Relaxed structures from a DFT study of interstitial K in SrBi2Ta2O9 (Cmc21)

They can include metastable forms and reference structures, such as a clean host or a free molecule. Learned potentials proposed many of the starting structures, and made any amorphous part.

A periodic cell (16 Bi, 1 K, 72 O, 8 Sr and 16 Ta atoms, net moment 1 μB), relaxed in HSE06 with forces of up to 0.11 eV/Å left:
113
Lattice="0 0 -11.1166 0 11.1055 -5.5583 12.5713 -2.7764 0" pbc="T T T"
O 10.582 8.425 -15.517
O 1.674 8.355 -15.446
O 6.268 8.431 -15.121
O 12.478 3.931 -14.148
Ta 2.09 6.978 -14.056
O 3.917 7.244 -14.139
Ta 10.522 4.171 -13.978
O 8.607 4.538 -14.04
Sr 0.008 9.741 -14.006
Bi 4.991 4.027 -13.546
Bi 7.525 6.932 -13.516
Bi 5.022 9.57 -13.47
O 10.432 2.696 -12.752
O 10.536 8.23 -12.764
O 1.661 2.767 -12.676
O 1.956 5.562 -12.701
O 1.634 8.308 -12.662
O 10.861 5.476 -12.612
O 6.321 2.794 -12.422
O 6.287 5.479 -12.446
O 6.238 8.205 -12.341
O 8.614 6.651 -11.507
O 8.611 1.012 -11.431
O 3.898 9.371 -11.361
O 12.474 1.611 -11.317
O 3.867 3.947 -11.322
Ta 2.014 4.166 -11.319
Ta 2.071 9.695 -11.259
Sr 0.026 1.38 -11.239
Ta 10.456 1.381 -11.214
Sr 12.549 4.158 -11.204
Ta 10.458 6.952 -11.223
O 12.495 7.128 -11.239
Bi 7.588 4.363 -11.12
Bi 7.514 -1.224 -10.71
Bi 5.114 1.527 -10.652
Bi 5.099 7.081 -10.659
O 10.368 2.843 -9.955
O 10.406 8.41 -9.98
O 1.998 0 -9.912
O 1.69 2.813 -9.878
O 1.872 5.588 -9.906
O 1.638 8.355 -9.862
O 10.798 0.052 -9.844
O 6.582 2.767 -9.821
O 10.638 5.582 -9.825
O 6.482 5.656 -9.753
O 6.253 0.024 -9.556
O 6.222 8.449 -9.464
O 3.929 1.631 -8.65
K 3.544 4.234 -8.583
O 3.856 7.146 -8.57
O 12.569 -1.591 -8.527
O 8.636 -1.141 -8.49
Ta 2.076 1.373 -8.49
O 12.39 3.97 -8.488
Ta 2.014 6.993 -8.476
Sr 12.526 6.959 -8.464
Ta 10.535 -1.391 -8.434
Sr 12.545 1.414 -8.446
Ta 10.392 4.157 -8.419
O 8.451 4.357 -8.297
Bi 6.344 4.063 -8.02
Bi 5.013 9.705 -7.921
Bi 7.794 0.947 -7.822
Bi 7.705 7.151 -7.747
O 10.387 2.631 -7.196
O 10.482 8.24 -7.227
O 10.91 -0.066 -7.088
O 1.998 -0.026 -7.116
O 1.735 2.784 -7.111
O 1.926 5.562 -7.105
O 1.633 8.328 -7.109
O 10.726 5.487 -7.042
O 6.307 -0.168 -6.786
O 6.447 5.827 -6.705
O 6.321 8.455 -6.743
O 6.751 2.515 -6.543
O 3.917 9.412 -5.854
O 8.71 0.741 -5.804
O 12.534 7.161 -5.793
Sr 0.041 1.364 -5.675
O 12.484 1.624 -5.71
O 3.94 3.894 -5.732
Ta 2.133 4.153 -5.67
Sr 0.009 6.935 -5.687
O 8.627 6.929 -5.727
Ta 10.52 6.964 -5.655
Ta 2.076 9.718 -5.717
Ta 10.532 1.383 -5.649
Bi 5.183 1.643 -5.24
Bi 5.077 7.082 -5.185
Bi 7.583 -1.238 -5.051
Bi 7.675 4.393 -4.886
O 2.046 0.014 -4.351
O 10.318 2.841 -4.412
O 10.881 0.04 -4.273
O 1.669 2.798 -4.327
O 2.005 5.578 -4.336
O 10.785 5.604 -4.302
O 6.313 0.151 -4.021
O 6.309 2.971 -3.971
O 6.252 5.686 -3.976
O 12.536 -1.634 -2.981
O 8.62 -1.049 -2.988
O 3.936 1.76 -3.022
Ta 10.516 -1.358 -2.886
Ta 2.11 1.397 -2.943
Sr 0.019 4.176 -2.907
Bi 7.577 1.259 -2.345
O 2.055 -0.001 -1.574
O 10.853 -0.063 -1.506
O 6.261 -0.006 -1.237

A periodic cell (16 Bi, 1 K, 72 O, 8 Sr and 16 Ta atoms, charge +1), relaxed in DD-RSH-CAM with forces of up to 0.15 eV/Å left:
113
Lattice="0 0 -11.1166 0 11.1055 -5.5583 12.5713 -2.7764 0" pbc="T T T"
O 1.663 8.361 -15.463
O 10.643 8.371 -15.467
O 6.266 8.445 -15.107
O 12.496 3.953 -14.153
O 3.878 7.225 -14.185
O 8.632 4.494 -14.057
Ta 2.065 6.973 -14.063
Ta 10.535 4.167 -13.982
Sr 12.554 6.962 -14.004
Bi 4.983 4.021 -13.493
Bi 7.509 6.932 -13.473
Bi 5.035 9.569 -13.427
O 10.488 2.745 -12.707
O 1.942 5.537 -12.741
O 10.867 5.51 -12.654
O 1.648 8.297 -12.676
O 10.555 8.276 -12.715
O 6.303 2.774 -12.413
O 6.315 5.441 -12.449
O 6.207 8.171 -12.341
O 8.63 6.635 -11.498
O 8.633 1.058 -11.433
O 3.831 3.948 -11.351
O 3.867 9.397 -11.386
Sr 12.567 -1.399 -11.254
O 12.49 1.593 -11.338
Ta 1.991 4.163 -11.326
O 12.507 7.103 -11.259
Ta 2.051 9.693 -11.259
Ta 10.473 1.373 -11.218
Sr 12.518 4.154 -11.213
Ta 10.465 6.941 -11.229
Bi 7.572 4.375 -11.08
Bi 7.514 -1.22 -10.651
Bi 5.107 1.513 -10.615
Bi 5.094 7.099 -10.597
O 1.956 0.013 -9.949
O 10.811 0.013 -9.886
O 1.681 2.816 -9.892
O 10.442 2.791 -9.911
O 10.659 5.543 -9.864
O 1.864 5.581 -9.93
O 1.646 8.346 -9.88
O 10.46 8.354 -9.939
O 6.487 2.826 -9.807
O 6.466 5.659 -9.752
O 6.262 0.045 -9.55
O 6.185 8.502 -9.467
O 3.881 1.609 -8.675
K 3.568 4.218 -8.603
O 3.827 7.112 -8.585
O 8.657 -1.142 -8.519
O 0 1.2 -8.527
Ta 2.045 1.37 -8.487
Sr 12.527 1.416 -8.459
O 12.408 3.994 -8.493
Ta 1.997 6.986 -8.475
Sr 12.503 6.958 -8.476
Ta 10.538 -1.391 -8.439
Ta 10.405 4.156 -8.427
O 8.472 4.321 -8.344
Bi 6.384 4.096 -7.991
Bi 5.03 9.735 -7.87
Bi 7.786 0.952 -7.77
Bi 7.733 7.205 -7.658
O 1.967 -0.05 -7.153
O 1.901 5.53 -7.153
O 10.539 8.292 -7.186
O 10.901 -0.039 -7.127
O 10.433 2.687 -7.147
O 1.741 2.771 -7.132
O 10.707 5.522 -7.083
O 1.649 8.314 -7.116
O 6.329 -0.197 -6.781
O 6.514 5.844 -6.665
O 6.312 8.472 -6.725
O 6.721 2.487 -6.551
O 3.889 9.442 -5.855
O 8.727 0.759 -5.814
O 12.537 7.14 -5.82
Sr 0.009 1.358 -5.683
Ta 10.548 1.373 -5.653
O 12.493 1.593 -5.733
O 3.9 3.912 -5.745
Ta 2.113 4.15 -5.672
Sr 12.553 4.143 -5.699
O 8.66 7.018 -5.728
Ta 10.548 6.962 -5.653
Ta 2.062 9.717 -5.715
Bi 5.203 1.641 -5.209
Bi 5.098 7.079 -5.136
Bi 7.58 -1.229 -5
Bi 7.653 4.382 -4.843
O 2.019 0.024 -4.388
O 10.394 2.792 -4.37
O 1.966 5.591 -4.377
O 10.886 0.005 -4.309
O 1.663 2.794 -4.343
O 10.788 5.571 -4.34
O 6.347 0.187 -4.018
O 6.28 2.998 -3.965
O 6.279 5.709 -3.954
O 12.55 -1.621 -2.996
O 8.645 -1.084 -3.003
O 3.897 1.746 -3.033
Ta 10.528 -1.362 -2.892
Ta 2.088 1.392 -2.945
Sr 12.563 1.399 -2.919
Bi 7.574 1.288 -2.291
O 2.03 -0.026 -1.612
O 1.657 2.756 -1.571
O 10.853 -0.029 -1.545
O 6.29 -0.004 -1.231

A periodic cell (16 Bi, 1 K, 72 O, 8 Sr and 16 Ta atoms, net moment 1 μB), relaxed in DD-RSH-CAM with forces of up to 0.14 eV/Å left:
113
Lattice="0 0 -11.1166 0 11.1055 -5.5583 12.5713 -2.7764 0" pbc="T T T"
O 1.66 8.354 -15.464
O 10.643 8.374 -15.472
O 6.26 8.454 -15.106
O 12.494 3.948 -14.153
O 3.887 7.228 -14.2
O 8.636 4.507 -14.055
Ta 2.058 6.97 -14.076
Ta 10.537 4.169 -13.981
Sr 0.009 9.741 -14.013
Bi 4.964 4.01 -13.474
Bi 7.506 6.93 -13.474
Bi 5.02 9.573 -13.409
O 10.483 2.742 -12.71
O 10.875 5.507 -12.653
O 1.939 5.556 -12.72
O 1.642 8.301 -12.677
O 10.543 8.272 -12.721
O 6.317 5.437 -12.45
O 6.293 2.763 -12.42
O 6.202 8.17 -12.344
O 8.633 6.621 -11.5
O 8.636 1.044 -11.435
O 3.84 3.943 -11.362
O 3.876 9.393 -11.39
Sr 0.022 1.376 -11.259
O 12.488 1.594 -11.332
Ta 1.987 4.162 -11.335
O 12.5 7.106 -11.256
Ta 2.047 9.692 -11.272
Ta 10.475 1.372 -11.22
Sr 12.545 4.154 -11.22
Ta 10.471 6.942 -11.23
Bi 7.575 4.388 -11.075
Bi 7.514 -1.216 -10.651
Bi 5.104 1.514 -10.609
Bi 5.082 7.104 -10.591
O 1.944 -0.006 -9.929
O 10.818 0.015 -9.885
O 1.684 2.808 -9.893
O 10.431 2.791 -9.916
O 10.66 5.543 -9.863
O 1.856 5.578 -9.917
O 1.642 8.347 -9.876
O 10.451 8.356 -9.943
O 6.489 2.826 -9.816
O 6.467 5.67 -9.753
O 6.272 0.055 -9.551
O 6.18 8.506 -9.471
O 3.893 1.604 -8.676
K 3.544 4.209 -8.605
O 3.835 7.119 -8.592
O 12.564 -1.575 -8.517
O 8.659 -1.134 -8.531
Ta 2.047 1.365 -8.504
Sr 12.543 1.412 -8.46
O 12.401 3.985 -8.485
Ta 1.996 6.983 -8.489
Sr 12.527 6.958 -8.481
Ta 10.542 -1.39 -8.44
Ta 10.403 4.154 -8.429
O 8.462 4.315 -8.353
Bi 6.367 4.096 -7.995
Bi 5.023 9.718 -7.859
Bi 7.782 0.958 -7.769
Bi 7.736 7.191 -7.651
O 10.419 2.681 -7.152
O 10.529 8.289 -7.191
O 1.964 -0.034 -7.131
O 10.898 -0.04 -7.124
O 1.734 2.777 -7.127
O 1.913 5.548 -7.128
O 10.698 5.517 -7.083
O 1.642 8.321 -7.119
O 6.334 -0.201 -6.783
O 6.534 5.817 -6.667
O 6.312 8.457 -6.73
O 6.718 2.499 -6.557
O 8.725 0.762 -5.81
O 12.531 7.14 -5.825
O 3.899 9.428 -5.848
Sr 0.037 1.361 -5.694
Ta 10.549 1.376 -5.653
O 12.488 1.599 -5.737
O 3.911 3.887 -5.736
Ta 2.115 4.143 -5.686
Sr 0.009 6.92 -5.707
O 8.661 7.014 -5.72
Ta 10.553 6.961 -5.654
Ta 2.063 9.713 -5.731
Bi 5.176 1.673 -5.194
Bi 5.075 7.094 -5.108
Bi 7.572 -1.219 -4.997
Bi 7.652 4.394 -4.845
O 2.013 0.008 -4.366
O 10.387 2.793 -4.371
O 1.962 5.572 -4.358
O 10.891 0.007 -4.31
O 1.657 2.791 -4.344
O 10.794 5.572 -4.34
O 6.345 0.197 -4.015
O 6.279 3.009 -3.969
O 6.29 5.729 -3.955
O 12.546 -1.625 -2.992
O 8.648 -1.071 -3.003
Ta 2.086 1.392 -2.958
O 3.907 1.761 -3.049
Ta 10.532 -1.362 -2.894
Sr 0.017 4.175 -2.929
Bi 7.563 1.28 -2.296
O 2.036 -0.009 -1.588
O 1.653 2.762 -1.575
O 10.86 -0.032 -1.545
O 6.289 -0.017 -1.232

A periodic cell (16 Bi, 72 O, 8 Sr and 16 Ta atoms), relaxed in DD-RSH-CAM with forces of up to 0.13 eV/Å left:
112
Lattice="0 0 -11.1166 0 11.1055 -5.5583 12.5713 -2.7764 0" pbc="T T T"
O 1.687 8.364 -15.458
O 10.517 8.378 -15.508
O 6.244 8.507 -15.107
O 8.676 4.517 -14.157
O 3.899 7.286 -14.16
O 12.569 3.96 -14.109
Ta 10.516 4.19 -14.021
Ta 2.063 6.968 -14.026
Sr 0.005 9.749 -14.022
Bi 5.04 3.995 -13.382
Bi 7.541 6.781 -13.373
Bi 5.039 9.556 -13.375
O 10.527 2.744 -12.734
O 1.685 2.76 -12.674
O 2.038 5.529 -12.726
O 10.886 5.531 -12.669
O 1.69 8.314 -12.675
O 10.526 8.296 -12.734
O 6.251 2.628 -12.325
O 6.338 5.399 -12.327
O 6.243 8.179 -12.328
O 8.677 1.061 -11.378
O 3.897 3.841 -11.385
O 8.676 6.609 -11.373
O 3.9 9.39 -11.373
O -0.001 4.397 -11.33
O 0.002 9.95 -11.336
Sr 0.006 1.385 -11.241
Ta 10.514 1.393 -11.243
Ta 2.064 4.17 -11.247
Sr 0.005 6.936 -11.242
Ta 10.514 6.946 -11.244
Ta 2.064 9.72 -11.245
Bi 7.537 -1.197 -10.604
Bi 5.038 1.572 -10.588
Bi 7.53 4.351 -10.61
Bi 5.035 7.128 -10.592
O 10.526 2.827 -9.951
O 10.528 8.378 -9.95
O 2.04 0.043 -9.945
O 10.884 0.038 -9.894
O 1.692 2.813 -9.897
O 2.054 5.598 -9.944
O 10.891 5.591 -9.897
O 1.688 8.366 -9.897
O 6.332 0.174 -9.548
O 6.24 2.957 -9.545
O 6.327 5.72 -9.544
O 6.245 8.504 -9.545
O 8.674 -1.024 -8.584
O 0.003 1.181 -8.555
O 3.899 1.723 -8.608
O 8.681 4.532 -8.591
O 0.008 6.728 -8.556
O 3.899 7.297 -8.601
Ta 10.509 -1.362 -8.463
Ta 2.06 1.41 -8.466
Sr 0.002 4.195 -8.463
Ta 10.514 4.192 -8.463
Ta 2.06 6.965 -8.465
Sr 0.005 9.751 -8.464
Bi 7.55 1.218 -7.81
Bi 5.056 4.001 -7.827
Bi 7.556 6.772 -7.818
Bi 5.048 9.551 -7.827
O 2.046 -0.024 -7.166
O 10.524 2.746 -7.177
O 2.05 5.528 -7.165
O 10.521 8.297 -7.175
O 10.888 -0.022 -7.114
O 1.695 2.762 -7.116
O 10.895 5.532 -7.115
O 1.688 8.313 -7.115
O 6.332 -0.148 -6.765
O 6.244 2.624 -6.769
O 6.341 5.397 -6.774
O 6.252 8.181 -6.764
O 8.679 1.054 -5.826
O 12.565 1.618 -5.783
O 3.9 3.844 -5.805
O 8.681 6.597 -5.828
O 12.565 7.175 -5.775
O 3.899 9.395 -5.814
Sr 0.005 1.385 -5.683
Ta 10.52 1.393 -5.685
Ta 2.07 4.167 -5.688
Sr 0.002 6.935 -5.683
Ta 10.519 6.947 -5.683
Ta 2.068 9.721 -5.69
Bi 7.549 -1.202 -5.033
Bi 5.052 1.579 -5.05
Bi 7.551 4.357 -5.035
Bi 5.043 7.13 -5.041
O 2.045 0.044 -4.384
O 10.527 2.827 -4.393
O 2.032 5.594 -4.383
O 10.886 0.041 -4.337
O 1.685 2.81 -4.339
O 10.885 5.591 -4.336
O 6.334 0.17 -3.988
O 6.254 2.946 -3.987
O 6.339 5.73 -3.994
O 12.567 -1.597 -2.995
O 8.678 -1.034 -3.045
O 3.899 1.744 -3.033
Ta 10.519 -1.363 -2.904
Ta 2.067 1.415 -2.91
Sr 0.006 4.197 -2.906
Bi 7.548 1.228 -2.257
O 2.039 -0.024 -1.609
O 10.886 -0.02 -1.554
O 6.344 -0.155 -1.211
